Calculated properties

wurtzite-type GaN substituted with calcium on 12.5% of the cation sites and compensating nitrogen vacancies on 4.17% of the nitrogen sites (stress-free, one quasi-random Ga42Ca6N46 cell) was studied in r2SCAN+rVV10 (remark: not checked against measurements), where its lattice parameter a equals 3.245 angstrom and its c-axis lattice constant equals 5.201 angstrom.
Within r2SCAN, NiBa2Si3 (P-62m, No. 189) is found to have a lattice parameter a of 11.432 angstrom and a c lattice constant of 3.887 angstrom. In experiments on it, a = 11.392, c = 3.938 Å (293 K).
Within LDA, perovskite SrTiO3:Y,Al (4 Y_Sr + 4 Al_Ti per 8 f.u.) (one quasi-random cell, stress-free, space group P1, pseudocubic axes a ≤ b ≤ c) (remark: not checked against measurements) is found to have a lattice parameter a of 3.743 angstrom, a cell parameter along the b axis of 3.760 angstrom, a c lattice parameter of 3.769 angstrom, a volume per formula unit of 53.05 Å3, a mean metal–anion–metal bridging angle between octahedra of 158.3 degrees and a maximum angular distortion of the unit cell from 90° of 0.6 degrees.
rs-GaN with 12.5 cation% Zn and 12.5 cation% Hf (stress-free, one quasi-random Ga36Zn6Hf6N48 cell) was studied in r2SCAN+rVV10 (remark: not checked against measurements), where its lattice parameter a equals 4.281 angstrom.
Within LDA, polar orthorhombic (Pca21) Hf0.5Zr0.5O2 with Sc on 12.5% of the cation sites and compensating vacancies on 3.12% of the O sites ((111) film at -2% biaxial strain, one quasi-random Hf14Zr14Sc4O62 cell) (remark: not checked against measurements; the polar phase is strongly distorted) is found to have a lattice parameter a of 5.091 angstrom, a unit-cell edge b of 4.990 angstrom and a c-axis lattice constant of 5.022 angstrom.
Within LDA, wz-AlN:Li,Ta with 8.33% Li and 8.33% Ta as percentages of all cation sites (stress-free, one quasi-random Al40Li4Ta4N48 cell) (remark: not checked against measurements) is found to have a lattice parameter a of 3.149 angstrom and a c-axis lattice constant of 4.901 angstrom.
rutile-structured TiO2 with Ti-site co-substitution of 1 Er and 1 Ta per 8-f.u. supercell (lowest arrangement found, stress-free, space group Cm, the ideal rutile cell's axes a ≤ b) was studied in LDA (remark: not checked against measurements), where its lattice parameter a equals 4.642 angstrom, its cell parameter along the b axis equals 4.642 angstrom, its c lattice parameter equals 2.998 angstrom, its volume per formula unit equals 32.28 Å3 and its maximum angular distortion of the unit cell from 90° equals 1.4 degrees.
h-BN-like AlN with 66.7% Ga substitution on the cation sublattice, layers constrained to be planar (stress-free, one quasi-random Ga32Al16N48 cell) was studied in r2SCAN+rVV10, where its lattice parameter a equals 3.297 angstrom and its c-axis lattice constant equals 4.515 angstrom.
Within LDA, polar orthorhombic (Pca21) HfO2 with Zr on 25% of the cation sites (stress-free, one quasi-random Hf24Zr8O64 cell) is found to have a lattice parameter a of 5.190 angstrom, a unit-cell edge b of 4.987 angstrom and a c-axis lattice constant of 5.005 angstrom.
polar orthorhombic (Pca21) ZrO2 with Ca on 3.12% of the cation sites and compensating vacancies on 1.56% of the O sites ((111) film at -2% biaxial strain, one quasi-random Zr31CaO63 cell) was studied in r2SCAN (remark: not checked against measurements), where its lattice parameter a equals 5.242 angstrom, its unit-cell edge b equals 5.044 angstrom and its c-axis lattice constant equals 5.087 angstrom.
Within r2SCAN, layered hexagonal (held flat) AlN with Sc on 41.7% of the cation sites (clamped to the wurtzite phase's (0001) plane at +3% biaxial strain, one quasi-random Al28Sc20N48 cell) (remark: not checked against measurements) is found to have a lattice parameter a of 3.406 angstrom and a c-axis lattice constant of 4.385 angstrom.
layered hexagonal GaN co-doped with 8.33 cat% Mg and 8.33 cat% Si, held flat (stress-free, one quasi-random Ga40Mg4Si4N48 cell) was studied in PBEsol (remark: not checked against measurements), where its lattice parameter a equals 3.317 angstrom and its c-axis lattice constant equals 4.602 angstrom.
wurtzite GaN with Dy on 33.3% of the cation sites (stress-free, one quasi-random Ga32Dy16N48 cell) was studied in PBEsol (remark: not checked against measurements), where its lattice parameter a equals 3.395 angstrom and its c-axis lattice constant equals 5.313 angstrom.
Within r2SCAN, InP (F-43m, No. 216) (under a constant hydrostatic tension of 2 GPa) is found to have a lattice parameter a of 5.968 angstrom. In experiments on InP (cubic, F-43m) at ambient pressure, a = 5.869 Å.
Within PBEsol, layered hexagonal AlN co-doped with 12.5 cat% Mg and 4.17 cat% Mo, held flat (stress-free, one quasi-random Al40Mg6Mo2N48 cell) (remark: not checked against measurements) is found to have a lattice parameter a of 3.339 angstrom and a c-axis lattice constant of 4.202 angstrom.
Within PBEsol, wz-AlN:Li,Hf with 2.08% Li and 4.17% Hf as percentages of all cation sites (stress-free, one quasi-random Al45Hf2LiN48 cell) (remark: not checked against measurements) is found to have a lattice parameter a of 3.138 angstrom and a c-axis lattice constant of 4.989 angstrom.
Within r2SCAN+rVV10, wz-AlN:Ca,Zr with 16.7% Ca and 16.7% Zr as percentages of all cation sites ((0001) film at +2% biaxial strain, one quasi-random Al32Ca8Zr8N48 cell) (remark: not checked against measurements) is found to have a lattice parameter a of 3.372 angstrom and a c-axis lattice constant of 5.035 angstrom.
Within HSE06, layer-doped Pca21 HfO2 (Sr cation fraction 6.25%, adjacent cation planes parallel to the ab plane filled in succession, charge compensated by vacancies on 3.12% of the O sublattice) (stress-free, Hf30Sr2O62 cell) (remark: not checked against measurements) is found to have a lattice parameter a of 5.253 angstrom, a unit-cell edge b of 5.059 angstrom and a c-axis lattice constant of 5.112 angstrom.
rutile TiO2 with 1 Mg for Ti and 1 O vacancy in 8 formula units (lowest arrangement found, (001) film at -2% biaxial strain, space group Cm, the ideal rutile cell's axes a ≤ b) was studied in r2SCAN+rVV10 (remark: not checked against measurements), where its lattice parameter a equals 4.507 angstrom, its cell parameter along the b axis equals 4.507 angstrom, its c lattice parameter equals 3.024 angstrom, its volume per formula unit equals 30.71 Å3 and its maximum angular distortion of the unit cell from 90° equals 1.5 degrees.
Within PBEsol, GdScO3 perovskite ((001) film at -3% biaxial strain, space group P21/m, pseudocubic axes a ≤ b) (remark: not checked against measurements) is found to have a lattice parameter a of 3.821 angstrom, a cell parameter along the b axis of 3.821 angstrom, a c lattice parameter of 4.056 angstrom, a volume per formula unit of 59.14 Å3, a mean metal–anion–metal bridging angle between octahedra of 140.9 degrees and a maximum angular distortion of the unit cell from 90° of 2.9 degrees.
h-BN-like Al0.75Sc0.25N with 16.7% Y substitution on the cation sublattice, layers constrained to be planar (clamped to the wurtzite phase's (0001) plane at -3% biaxial strain, one quasi-random Al28Sc12Y8N48 cell) was studied in r2SCAN+rVV10 (remark: not checked against measurements), where its lattice parameter a equals 3.251 angstrom and its c-axis lattice constant equals 4.755 angstrom.
Within PBEsol, polar orthorhombic (Pca21) HfO2 with Mg on 3.12% of the cation sites and compensating vacancies on 1.56% of the O sites (stress-free, one quasi-random Hf31MgO63 cell) (remark: not checked against measurements) is found to have a lattice parameter a of 5.221 angstrom, a unit-cell edge b of 5.015 angstrom and a c-axis lattice constant of 5.053 angstrom.
zinc blende ZnO with Cd on 33.3% of the cation sites (stress-free, one quasi-random Zn32Cd16O48 cell) was studied in r2SCAN (remark: not checked against measurements), where its lattice parameter a equals 4.716 angstrom.
Within LDA, Pca2₁ ZrO2 with Lu on 6.25% and Ta on 6.25% of the cation sites (stress-free, one quasi-random Zr28Lu2Ta2O64 cell) (remark: not checked against measurements) is found to have a lattice parameter a of 5.211 angstrom, a unit-cell edge b of 5.015 angstrom and a c-axis lattice constant of 5.031 angstrom.